r2SCAN+U gives LaMnO3 (Pnma) a formation energy from the elements of -3.01 eV atom⁻¹. Measurements on it find a formation enthalpy of -1425 kJ/mol (298.15 K, experimental standard enthalpy). r2SCAN+rVV10 gives Cs2InGaCl6 (cesium indium gallium chloride) (#225) a formation energy from the elements of -1.75 eV atom⁻¹. GGA-PBE predicts that SrCu2GeS4 (Ama2) has a formation energy from the elements of -0.80 eV atom⁻¹. HSE predicts that LiLuO2 (lithium lutetium oxide) (#58) has a formation energy from the elements of -2.93 eV atom⁻¹. r²SCAN predicts that Pt3Y2Ge3Si2 (#5) has a formation energy from the elements of -0.89 eV atom⁻¹. r²SCAN gives BaSc2OF6 (Amm2) a formation energy from the elements of -4.12 eV atom⁻¹. r²SCAN predicts that Cr3IrO7F (Amm2) has a formation energy from the elements of -2.02 eV atom⁻¹. r²SCAN gives NaMgH3 (sodium magnesium hydride) (#62) a formation energy from the elements of -0.30 eV atom⁻¹. In the lab, it shows a formation enthalpy of -145 kJ/mol (from hydrogen's equilibrium pressures). r2SCAN+rVV10 predicts that Si3O7H2 (#5) has a formation energy from the elements of -2.53 eV atom⁻¹. r2SCAN+U gives Rb2MnCl6 (rubidium manganese chloride) (#225) a formation energy from the elements of -1.65 eV atom⁻¹. r2SCAN+U predicts that FeVO4 (iron vanadium oxide) (#5) has a formation energy from the elements of -2.03 eV atom⁻¹. Measurements on FeVO4 (P-1) find a formation enthalpy of -277.72 kcal/mol (298 K). r²SCAN predicts that CsCu2Cl3 (cesium copper chloride) (#63) has a formation energy from the elements of -1.17 eV atom⁻¹. r²SCAN predicts that HfNi2OsB2 (P6222) has a formation energy from the elements of -0.58 eV atom⁻¹. HSE predicts that NaO3 (sodium oxide) (#44) has a formation energy from the elements of -0.51 eV atom⁻¹. r²SCAN predicts that NaAgO2 (sodium silver oxide) (#14) has a formation energy from the elements of -0.76 eV atom⁻¹. r²SCAN gives CsRb4Br5 (cesium rubidium bromide) (#63) a formation energy from the elements of -1.98 eV atom⁻¹. r²SCAN gives LiB3F10 (#1) a formation energy from the elements of -3.07 eV atom⁻¹. r2SCAN+rVV10 gives NaK5O2Br2 (#38) a formation energy from the elements of -1.54 eV atom⁻¹. r²SCAN gives intermetallic VPt2Zn (#123) a formation energy from the elements of -0.63 eV atom⁻¹. GGA-PBE gives BeH2 (beryllium hydride) (#122) a formation energy from the elements of -0.05 eV atom⁻¹. Measurements on BeH2 (phase not stated) find a formation enthalpy of -4.6 kcal/mol (298.15 K). r2SCAN+U predicts that CsCrCl3 (Cmcm) has a formation energy from the elements of -1.77 eV atom⁻¹. r²SCAN gives Ca3Sc5N7 (calcium scandium nitride) (#160) a formation energy from the elements of -1.62 eV atom⁻¹. GGA-PBE predicts that Nd5As2Te (#140) has a formation energy from the elements of -1.05 eV atom⁻¹. r2SCAN+U predicts that Ce5AsTe2F8 (#160) has a formation energy from the elements of -3.59 eV atom⁻¹. r²SCAN gives Zr2BeB3 (zirconium beryllium boride) (#187) a formation energy from the elements of -0.83 eV atom⁻¹. r2SCAN+U predicts that NiV2O6 (C2/m) has a formation energy from the elements of -2.10 eV atom⁻¹. r²SCAN gives NaTlBi2 (P4/mmm) a formation energy from the elements of -0.19 eV atom⁻¹. vdW-DF-cx predicts that NaPb2NbO5 (P4mm) has a formation energy from the elements of -1.90 eV atom⁻¹. GGA-PBEsol gives NiNbS2 (nickel niobium sulfide) (#186) a formation energy from the elements of -0.96 eV atom⁻¹. r²SCAN predicts that intermetallic MgZrIn3 (#123) has a formation energy from the elements of -0.27 eV atom⁻¹. r2SCAN+rVV10 gives NiO2 (nickel oxide) (#64) a formation energy from the elements of -0.93 eV atom⁻¹. r²SCAN gives Ag3TeO3 (#148) a formation energy from the elements of -0.48 eV atom⁻¹.